CsBiCl6 (R-3m) by PBEsol -> theoretical bandgap 0.4 eV
C14H10N2 (P21/c), pressurized to 1 GPa by rev-vdW-DF2 -> theoretical bandgap 2.5 eV
high-temperature tetragonal La2NiO4 by r2SCAN+rVV10 -> theoretical bandgap 1.2 eV; vs observed: band gap = 4.0 eV (K2NiF4 type)
ZrSe2O6 (P-3m1), (0001) biaxial strain, ε = +3% by HSE06+D3 (remark: doubtful: it relaxed to a cell whose proportions differ from the given one's by over 8%) -> theoretical bandgap 5.3 eV
GaAl6Sb4As3 (R3m), +3% biaxial strain in the (0001) plane by SCAN0 -> theoretical bandgap 1.5 eV
CuGaO2 (Pna21), -2.4% uniaxial strain along [001] by CAM-B3LYP -> theoretical bandgap 4.5 eV; vs observed: unstrained CuGaO2 (Pna21): band gap = 1.47 eV (powder, diffuse reflectance absorption edge)
K2CdTiO4 (I-4) by evGW0@PBEsol (remark: doubtful: differences from other cells or methods may come from unequal k-meshes, smearings or other settings) -> theoretical bandgap 4.8 eV
Hg2Mg5S4Se3 (R3m), (11-20) biaxial strain, ε = +4.5% by MVS -> theoretical bandgap 1.1 eV